## trigonal AlIn₂N₃ (space group P3m1, no. 156), (10-10) plane strained biaxially by +2%, remaining dimensions unchanged
DFT (PBEsol) results
strain energy E_s: 11.48 meV per atom
average in-plane normal stress (+ tensile, − compressive): 6.583 GPa

## chalcopyrite NaPN2 (space group I-42d), -1.6% biaxial strain in the (001) plane
PBE0@PBE results
calculated minimum direct energy gap: 7.027 eV

## Ba2ZrTiO6 (space group Amm2), +2% biaxial strain in the (001) plane
PET-OMAD-S (machine-learned potential) results
atomic volume: 14.2 Å³ per atom

## ZrCo2 (space group Fd-3m)
DFT (PBEsol) results
D_calc: 8.836 g/cm3
mean nearest-neighbor separation: 2.542 Å
a: 6.799 Å
mean distance d_avg of the 6 nearest atoms from the Co site: 2.404 Å
measured: density = 8.46 g/cm³, a = 6.9 Å (C15)

## monoclinic iron phosphorus trisulfide (space group C2/m, no. 12), (001)-plane biaxial strain: +1.2%
hybrid DFT (HSE06) results
remark: not the ground state
net magnetic moment μ: 0.00 μB/atom

## berlinite (aluminium phosphate) (space group P3₂21, no. 154), -4.5% [11-20] uniaxial strain, lateral dimensions fixed
DFT (PBEsol) results
mean nearest-neighbor separation: 1.569 Å
shortest bond length from P to its first coordination sphere: 1.532 Å
longest P–X distance (X = first-shell neighbor): 1.537 Å

## Cu2O (space group Pn-3m)
hybrid DFT (HSE06) results
calculated minimum direct energy gap: 2.058 eV
measured: band gap = 2.0 eV (0 K)

## monoclinic Bi₄GeSe₈Sn (space group C2/m, no. 12)
rev-vdW-DF2 results
remark: doubtful: the gap is so narrow that the bands may be inverted
electron effective mass m*: 0.13 mₑ

## rhombohedral DySeTeTl (space group R3m, no. 160)
MACE-MPA-0 (machine-learned potential) results
ΔH_f: -1.24 eV atom⁻¹

## cubic indium (space group Fm-3m, no. 225)
DFT (PBEsol) results
atomic volume: 25.4 Å³ per atom
measured: In (I4/mmm): volume = 26.02 Å³/atom (diffraction)

## gallium(II) sulfide, atomically thin sheet
PBEsol+D3 results
calculated band gap: 2.49 eV

## cubic NiSi₈Ti₃ (space group Pm-3m, no. 221)
vdW-DF-C09 results
atomic volume: 16.5 Å³ per atom